Calculated properties

Within PBE+D3(BJ), tetragonal magnesium zinc oxide MgZnO2 (space group #123) is found to have an atomic volume of 9.7 Å3/atom. Within DFT-r2SCAN, D022 NbGa3 (biaxially strained by -1.5% in the (001) plane) is found to have an atomic volume of 15.3 Å3/atom. Measurements on unstrained NbGa3 (I4/mmm) find a volume of 15.65 Å³/atom (293 K, diffraction). Within DFT-r2SCAN, rhombohedral germanium telluride (biaxially strained by -2.4% in the (0001) plane) is found to have an atomic volume of 27.4 Å3/atom. As measured, unstrained GeTe (Fm-3m) has a volume of 27.27 Å³/atom (diffraction). Within DFT-r2SCAN, hexagonal close-packed lutetium is found to have an atomic volume of 29.0 Å3/atom. In experiments on it, the volume is 29.50 Å³/atom (diffraction). Within PBE+D3(BJ), 2H-tin disulfide is found to have an atomic volume of 22.4 Å3/atom. Within PET-OMAD-S (machine-learned potential), trigonal Bi2O2S (bismuth oxysulfide) (space group #164) is found to have an atomic volume of 18.1 Å3/atom. breithauptite (NiSb) (space group P63/mmc) was studied in DFT-PBEsol, where its atomic volume equals 16.8 Å3/atom. Experiment gives it a volume of 17.28 Å³/atom (diffraction). tetragonal SiSe2 (silicon diselenide) (space group #122) was studied in PET-OMAD-S (machine-learned potential), where its atomic volume equals 25.4 Å3/atom. When SiSe2 (Ibam) is measured, the volume is 28.28 Å³/atom (diffraction). Within DFT-PBE, trigonal Zr2TaC2N (space group #164) is found to have an atomic volume of 12.1 Å3/atom. rhombohedral B2AsSb (space group #160) was studied in PET-MAD-S 1.6 (machine-learned potential), where its atomic volume equals 15.9 Å3/atom. O3-NaRhO2 (biaxially strained by +1% in the (11-20) plane) was studied in DFT-PBE, where its atomic volume equals 11.4 Å3/atom. In the lab, unstrained NaRhO2 (R-3m) shows a volume of 10.75 Å³/atom (diffraction). Within PET-MAD-S 1.6 (machine-learned potential), tetragonal Al2BAs3 (space group #119) (biaxially strained by -1% in the (110) plane) is found to have an atomic volume of 19.5 Å3/atom. Within CHGNet 0.3.0 (machine-learned potential), anti-rutile dititanium nitride is found to have an atomic volume of 12.3 Å3/atom. As measured, it has a volume of 12.37 Å³/atom (diffraction). Within DFT-PBE, trigonal ZrNbCN (space group #156) is found to have an atomic volume of 11.7 Å3/atom. Within EAM (force field), W3Ni (space group Pm-3m) is found to have an atomic volume of 15.9 Å3/atom. antifluorite potassium telluride (biaxially strained by -2% in the (001) plane) was studied in PET-MAD-S 1.6 (machine-learned potential), where its atomic volume equals 44.0 Å3/atom. When unstrained K2Te (Fm-3m) is measured, the volume is 46.50 Å³/atom (diffraction). Within PET-OMAD-S (machine-learned potential), KScO2 (space group R-3m) is found to have an atomic volume of 13.4 Å3/atom. hexagonal tantalum niobium nitride TaNb2N3 (space group #187) was studied in DFT-PBEsol, where its atomic volume equals 10.6 Å3/atom. wurtzite BP (space group P63mc) (-3.6% biaxial strain in the (11-20) plane) was studied in GFN1-xTB (tight binding), where its atomic volume equals 11.3 Å3/atom. Experiment gives unstrained BP (F-43m) a volume of 11.77 Å³/atom (diffraction). kotulskite (palladium monotelluride) (space group #194) (under 2 GPa pressure) was studied in DFT-PBEsol, where its atomic volume equals 20.7 Å3/atom. When PdTe (P63/mmc) at ambient pressure is measured, the volume is 21.17 Å³/atom (diffraction). Ti2CSn MAX phase (space group #194) was studied in DFT-PBEsol, where its atomic volume equals 14.5 Å3/atom. Within PET-OMAD-S (machine-learned potential), Ti2CuAg (space group P4/mmm) is found to have an atomic volume of 14.9 Å3/atom. Within PET-OMat-S+D3(BJ) (machine-learned potential), KNa2CuO2 (space group I4mm) (at 8 GPa) is found to have an atomic volume of 14.1 Å3/atom. Within DFT-PBE, rutile germania (space group #136) (under 4 GPa pressure) is found to have an atomic volume of 9.6 Å3/atom. When GeO2 (P42/mnm) at ambient pressure is measured, the volume is 9.23 Å³/atom (diffraction).